| crystal | space group | system | theory | computed E_g [eV] | experimental value |
|---|---|---|---|---|---|
| CrIr3 | P63/mmc | (0001) surface, 8.5 Å film | DFT (LDA) | 0.00 | - |
| hexagonal Ni5Si(10-10) | P-62m | 14.7 Å thick film | DFT-r2SCAN | 0.00 | - |
| CrRh2 | - | film with its surfaces parallel to the (001) planes, ca. 11 Å thick, outermost chromium exchanged for vanadium | DFT-PBEsol | 0.00 | - |
| trigonal BaLaZn2Si2 | P-3m1 | - | DFT-PBEsol | 0.00 | - |
| rhombohedral Nb2Mo2O11 | R-3m | two-dimensional (2D) nanosheet, 2 monolayers | HSE06+D3 | 3.67 | - |
| monoclinic LaZnGa3(001) | P2_1/m | 11.4 Å thick film | HISS | 0.00 | - |
| orthorhombic Na3Ca2BiO6(001) | Fddd | 10.0 Å thick film | DFT-HSE06 | 3.15 | - |
| tetragonal Sc3Ni2Ga(110) | P4/mmm | 11.2 Å thick film | DFT-HSE06 | 0.00 | - |
| rhombohedral Ga3AlP2Sb2 | R3m | - | DFT-PBEsol | 0.00 | - |
| triclinic LiAgCdGeSe3Te | P1 | - | WC | 0.44 | - |
| tetragonal Ti5Rh4Pt(101) | P4/mmm | 11.4 Å thick film | DFT-HSE06 | 0.00 | - |
| BaNd2CoO5 | Immm | - | PBEsol+SOC | 0.00 | - |
| tetragonal Au4Cu4Ge(001) | I4/mmm | 3.8 Å thick film | DFT-r2SCAN | 0.00 | - |
| orthorhombic ordered InP0.5As0.5(010) | Pmn2_1 | 17.0 Å thick film | DFT-HSE06 | 1.29 | - |
| HfV2Ga4 | I4/mmm | - | PBEsol+DMFT | 0.00 | band gap 0 eV (a metal, no gap) |
| orthorhombic antimony selenide | Pnma | - | r2SCAN+D4 | 1.02 | band gap 1.2 eV (300 K) |
| rhombohedral Sc4RhAu2Ag(11-20) | R-3m | 11.8 Å thick film | DFT-r2SCAN | 0.00 | - |
| ScZnIn2 | - | (001) film, about 7 Å thick ({0001} on the underlying hexagonal axes), with Ga for the outermost In | optB88-vdW | 0.00 | - |
| CrPd2O6 | C2/m | sheet, 1 layer | rVV10 | 0.00 | - |
| tetragonal In2SbTe(110) | P4/mmm | 12.2 Å thick film | DFT-PBEsol | 0.00 | - |
| monoclinic Zr2VN2(110) | C2/m | 16.4 Å thick film | BEEF-vdW | 0.00 | - |
| tetragonal Cu2ZnBr4(101) | I-42m | 10.0 Å thick film | DFT-r2SCAN | 2.10 | - |
| hexagonal HoH3O3(0001) | - | 3.5 Å thick film | mTASK | 2.43 | - |
| BaPdZn2 | R3m | (11-20) surface, 8.8 Å film | rev-vdW-DF2 | 0.00 | - |